{"formula": "Pb2SeTe", "case": "sheet", "xc": "HSE12", "calculated band gap [eV]": 1.49}
{"formula": "Lu2TeS", "sg": "P63/mmc", "xc": "SCAN+rVV10", "DOS within ~0.2 eV of EF [states/eV per atom]": 0.224, "total energy with respect to the R-3m structure [meV per atom]": -49.50}
{"formula": "Ir1 Te3 Y4", "sg": "Cmmm, #65", "case": "Cmmm-ordered", "xc": "OFR2", "DOS within ~0.4 eV of EF [states/eV per atom]": 0.645}
{"formula": "Ba1 La2 Mn1 S5", "sg": "I4/mcm, #140", "case": "magnetic moments reversed on every other (101) plane", "xc": "r2SCAN meta-GGA", "net magnetization [μB/atom]": 0.00}
{"formula": "Cu2 Ga4 V1 Zr1", "sg": "P4mm, #99", "case": "+3% [100] uniaxial strain", "xc": "PET-OMat-S (machine-learned potential)", "E_strain [meV per atom]": 4.260, "longitudinal stress in uniaxial tension (+) or compression (−) [GPa]": 3.017}
{"formula": "pyrite-type ruthenium diselenide", "xc": "r2SCAN meta-GGA", "calculated lowest direct bandgap [eV]": 0.794}
{"formula": "mu-Nb6Co7", "sg": "R-3m, #166", "case": "-1% [0001] uniaxial strain", "xc": "DFT (PBEsol)", "net magnetization [μB/atom]": 0.09}
{"formula": "Ca2 O6 Sb1 Sc1", "sg": "P4/mmm, #123", "xc": "PET-OMat-S (machine-learned potential)", "lowest optical phonon frequency at Γ (imaginary shown as negative) [cm-1]": -107.0}
{"formula": "K1 Ni2 S2", "sg": "I4/mmm, #139", "xc": "HSE06 hybrid DFT", "remark": "doubtful: it relaxed to a cell whose proportions differ from the given one's by over 8%", "DOS within ~0.2 eV of EF [states/eV per atom]": 0.635}
{"formula": "CrTa4NbB6", "sg": "P2/m", "xc": "r2SCAN meta-GGA", "formation energy from the elements [eV atom⁻¹]": -0.53}
{"formula": "Mn1 Ni1 Pd6 S8", "sg": "P2/m, #10", "case": "+1% [100] uniaxial strain", "xc": "r2SCAN meta-GGA", "largest Ni–ligand distance in the first coordination shell [Å]": 2.210, "average strain perpendicular to the loading direction [%]": -0.332}
{"formula": "FeSi2", "sg": "Fm-3m", "case": "+0.5% biaxial strain in the (111) plane", "experiment": "unstrained FeSi2 (P4/mmm): volume 12.88 Å³/atom (diffraction)", "xc": "r2SCAN meta-GGA", "atomic volume [Å³/atom]": 12.8}
{"formula": "scandium phosphide", "sg": "P-6m2, #187", "case": "+3% [11-20] uniaxial strain", "xc": "rSCAN", "DOS within ~0.2 eV of EF [states/eV per atom]": 0.123}
{"formula": "Be2 S1 Se4 Zn3", "sg": "R3m, #160", "xc": "HSE06 hybrid DFT", "formation energy from the elements [eV atom⁻¹]": -0.85}
{"formula": "Co3Cu5", "sg": "P4/mmm", "xc": "HSE06 hybrid DFT", "remark": "doubtful: it includes the strain energy of another functional's geometry", "formation energy from the elements [eV atom⁻¹]": 0.06}
{"formula": "VS", "sg": "I41md", "xc": "MACE-MPA-0 (machine-learned potential)", "VRH shear modulus G [GPa]": 89.38, "Hill-averaged Young's modulus [GPa]": 226.4, "elastic stiffness c11 [GPa]": 286.8, "elastic stiffness c12 [GPa]": 125.4, "elastic stiffness c13 [GPa]": 94.54, "elastic stiffness c33 [GPa]": 257.9}